Relaxed structures from a DFT study of cubic SrTiO3 (Pm-3m) with Ce on 3.7% of the Ti sites (6.2×10²⁰ cm⁻³); periodic array of neutral dopants, at the undoped r2SCAN lattice

They can include metastable forms, forms that only their symmetry keeps from distorting, and reference structures, such as a clean host or a free molecule. Many lattices were held, and may come from another functional.

A doped cell (1 Ce, 81 O, 27 Sr and 26 Ti atoms), relaxed in r2SCAN on the undoped crystal's lattice:
135
Lattice="11.72 0 0 0 11.72 0 0 0 11.72" pbc="T T T"
Sr 7.813 7.813 0.012
Ce 1.953 1.953 1.953
O 4.071 1.953 1.953
Ti 5.923 1.953 1.953
O 7.813 1.953 1.953
Ti 9.704 1.953 1.953
O 11.556 1.953 1.953
O 5.899 3.922 1.953
O 9.727 3.922 1.953
O 1.953 4.071 1.953
Ti 1.953 5.923 1.953
O 3.922 5.899 1.953
Ti 5.866 5.866 1.953
O 7.813 5.884 1.953
Ti 9.76 5.866 1.953
O 11.705 5.899 1.953
O 1.953 7.813 1.953
O 5.884 7.813 1.953
O 9.743 7.813 1.953
Ti 1.953 9.704 1.953
O 3.922 9.727 1.953
O 7.813 9.743 1.953
O 11.705 9.727 1.953
Ti 5.866 9.76 1.953
Ti 9.76 9.76 1.953
O 1.953 11.556 1.953
O 5.899 11.705 1.953
O 9.727 11.705 1.953
O 5.899 1.953 3.922
O 9.727 1.953 3.922
Sr 7.813 3.919 3.919
O 1.953 5.899 3.922
O 5.861 5.861 3.914
O 9.766 5.861 3.914
Sr 3.919 7.813 3.919
Sr 7.813 7.813 3.895
Sr 11.708 7.813 3.919
O 1.953 9.727 3.922
O 5.861 9.766 3.914
O 9.766 9.766 3.914
Sr 7.813 11.708 3.919
Sr 3.959 3.959 3.959
Sr 11.668 3.959 3.959
Sr 3.959 11.668 3.959
Sr 11.668 11.668 3.959
O 1.953 1.953 4.071
Ti 1.953 1.953 5.923
O 3.922 1.953 5.899
Ti 5.866 1.953 5.866
O 7.813 1.953 5.884
Ti 9.76 1.953 5.866
O 11.705 1.953 5.899
O 1.953 3.922 5.899
O 5.861 3.914 5.861
O 9.766 3.914 5.861
Ti 1.953 5.866 5.866
O 3.914 5.861 5.861
Ti 5.867 5.867 5.867
O 7.813 5.864 5.864
Ti 9.759 5.867 5.867
O 11.713 5.861 5.861
O 1.953 7.813 5.884
O 5.864 7.813 5.864
O 9.762 7.813 5.864
Ti 1.953 9.76 5.866
O 3.914 9.766 5.861
Ti 5.867 9.759 5.867
O 7.813 9.762 5.864
Ti 9.759 9.759 5.867
O 11.713 9.766 5.861
O 1.953 11.705 5.899
O 5.861 11.713 5.861
O 9.766 11.713 5.861
Sr 7.813 0.012 7.813
O 1.953 1.953 7.813
O 5.884 1.953 7.813
O 9.743 1.953 7.813
Sr 3.919 3.919 7.813
Sr 7.813 3.895 7.813
Sr 11.708 3.919 7.813
O 1.953 5.884 7.813
O 5.864 5.864 7.813
O 9.762 5.864 7.813
Sr 0.012 7.813 7.813
Sr 3.895 7.813 7.813
Sr 7.813 7.813 7.813
O 1.953 9.743 7.813
O 5.864 9.762 7.813
O 9.762 9.762 7.813
Sr 3.919 11.708 7.813
Sr 11.708 11.708 7.813
Ti 1.953 1.953 9.704
O 3.922 1.953 9.727
O 7.813 1.953 9.743
O 11.705 1.953 9.727
O 1.953 3.922 9.727
O 1.953 7.813 9.743
O 1.953 11.705 9.727
Ti 5.866 1.953 9.76
Ti 9.76 1.953 9.76
O 5.861 3.914 9.766
O 9.766 3.914 9.766
Ti 1.953 5.866 9.76
O 3.914 5.861 9.766
Ti 5.867 5.867 9.759
O 7.813 5.864 9.762
Ti 9.759 5.867 9.759
O 11.713 5.861 9.766
O 5.864 7.813 9.762
O 9.762 7.813 9.762
Ti 1.953 9.76 9.76
O 3.914 9.766 9.766
Ti 5.867 9.759 9.759
O 7.813 9.762 9.762
Ti 9.759 9.759 9.759
O 11.713 9.766 9.766
O 5.861 11.713 9.766
O 9.766 11.713 9.766
O 1.953 1.953 11.556
O 5.899 1.953 11.705
O 9.727 1.953 11.705
Sr 7.813 3.919 11.708
Sr 3.959 3.959 11.668
Sr 11.668 3.959 11.668
O 1.953 5.899 11.705
O 5.861 5.861 11.713
O 9.766 5.861 11.713
Sr 3.919 7.813 11.708
Sr 11.708 7.813 11.708
O 1.953 9.727 11.705
O 5.861 9.766 11.713
O 9.766 9.766 11.713
Sr 3.959 11.668 11.668
Sr 7.813 11.708 11.708
Sr 11.668 11.668 11.668
